Calculations on Mg₄SnSSe₄ (R3m) with PBEsol yield a V/N of 21.0 Å3/atom.
With PBEsol, we obtain for GaVO4 (I41/amd) (at 6 GPa) (remark: without LO-TO splitting) an ω_max(Γ) of 970 cm⁻¹.
With PBEsol, we obtain for RhPdAg₄ (Pmmm) a total magnetic moment per atom of 0.09 μB per atom.
With MGGAC, we obtain for K₂NaRhI₄Br₂ (C2/m) a calculated electronic band gap of 2.02 eV.
Calculations on CsMg4SbBi2 (P4/mmm) with HISS yield a calculated lowest direct band-gap energy E_dir of 1.537 eV.
With r2SCAN, we obtain for bct Si (I4/mmm) (uniaxial ε_[001] = +1.5%, ε⊥ = 0) an average nearest-neighbor distance of 2.360 Å, a shortest Si–neighbor distance in the first coordination shell of 2.360 Å and a first-shell Si bond distance (max.) of 2.384 Å.
Calculations on SrMgCdAs₂O₈ (R3) with AM05 yield a CBM effective mass of 0.35 m0.
Calculations on Heusler TiCu₂Al (+1.6% equibiaxial strain in (001)) with HISS yield a calculated electronic band gap of 0.00 eV.
Calculations on GaAl4As4Bi (I-4m2) with PET-OMat-S (machine-learned potential) yield a V/N of 25.4 Å3/atom.
Calculations on TiAsPO₆F₂ (P3m1) with SevenNet-l3i5+D3(BJ) (machine-learned potential) yield a ΔEf of -2.22 eV per atom.
With LDA, we obtain for Ni₃In (P6₃/mmc) a total magnetic moment per atom of 0.07 μB per atom.
Calculations on Zn₄Se₃Te (Cm) with Stillinger-Weber (force field) yield a bulk modulus of 74 GPa.
Calculations on wurtzite MgSe (P6₃mc) with AFQMC yield an E_coh per atom of 3.595 eV per atom. As measured, MgSe (phase not stated) has a cohesive energy of 662 kJ/mol (heats of formation).
Calculations on GeSi₃ (P-4m2) (pressurized to 1 GPa) with r2SCAN (remark: doubtful: two programs disagree under PBEsol) yield a κL along the c axis at 300 K of 78.51 W/(m·K). When Si0.75Ge0.25 (alloy, amorphous) is measured, the thermal conductivity is 0.76 W/(m K) (film, differential 3-omega).
Calculations on Mn2N (P63/mmc) with vdW-DF (remark: without LO-TO splitting) yield an ω_max(Γ) of 540 cm⁻¹.
Calculations on 3R-LaCuO₂ (under biaxial strain of +2.4% in the (0001) plane, other dimensions fixed) with DD-r2SCANH yield a calculated lowest direct band-gap energy E_dir of 4.776 eV.
Calculations on SrIrCuZn (R3m) with PET-OMAD-S (machine-learned potential) yield a V/N of 20.7 Å3/atom.
Calculations on BaHfSb₂O₈ (C2/m) with r2SCAN (remark: doubtful: two programs disagree under PBEsol) yield a unit-cell parameter a of 8.667 Å.
With PBEsol, we obtain for Cs₃KRb₂Au₃Br₃ (Cm) a ΔEf of -0.97 eV per atom.
With LDA, we obtain for LaCuAs (P6₃/mmc) (at the lattice parameters of LaAgAs) a mean density of states in a window of roughly ±0.2 eV centred on EF of 0.914 states/eV per atom.
Calculations on MnFeB₂ (Amm2) (under biaxial strain of +4.5% in the (001) plane, other dimensions fixed) with r2SCAN (remark: without LO-TO splitting) yield an ω_max(Γ) of 688 cm⁻¹.
Calculations on Hf₃ZrS₈ (P2/m) with LDA yield a calculated lowest direct band-gap energy E_dir of 0.401 eV.
Calculations on CaIr2B2 (Fddd) (on the lattice of SrIr2B2) with r2SCAN yield an electron-phonon interaction constant lambda of 0.192 and an electronic MFP λe (T = 300 K) of 13.05 nm.
Calculations on PtFe₂Pd (P4/mmm) with vdW-DF-cx yield a mean density of states in a window of roughly ±0.4 eV centred on EF of 0.777 states/eV per atom, a spin polarization P close to the Fermi level of -54.02 % and a maximum spin magnetic moment on a single atom of 2.912 μB.
With HSE06, we obtain for Pd₂In₂Sn (P-3m1) a calculated electronic band gap of 0.00 eV.
Calculations on WPtNi2 (I-4m2) with HSE06 (remark: doubtful: it includes the strain energy of another functional's geometry) yield a ΔEf of -0.12 eV per atom.
With PBEsol, we obtain for antiperovskite Ba₃SnO (Pm-3m) a V/N of 31.3 Å3/atom. Experiment gives it a volume of 32.34 Å³/atom (diffraction).
Calculations on orthorhombic CsPbBr₃ (+1.6% strain applied along the [001] axis) with HISS yield a calculated lowest direct band-gap energy E_dir of 4.179 eV.
Calculations on CsAlSi (P63/mmc) with r2SCAN yield a lowest optical phonon frequency at Γ (imaginary shown as negative) of 38.13 cm⁻¹.
With PET-MAD-S 1.6 (machine-learned potential), we obtain for Cd₃SnS₂Te₂ (P3m1) (pressurized to 6 GPa) a V/N of 28.1 Å3/atom.
With PBEsol, we obtain for AgSn₂ (R-3m) a lowest optical phonon frequency at Γ (imaginary shown as negative) of 87.53 cm⁻¹.
Calculations on TaPt (Amm2) (on the lattice of MoPt) with PBEsol (remark: without LO-TO splitting) yield an ω_max(Γ) of 209 cm⁻¹.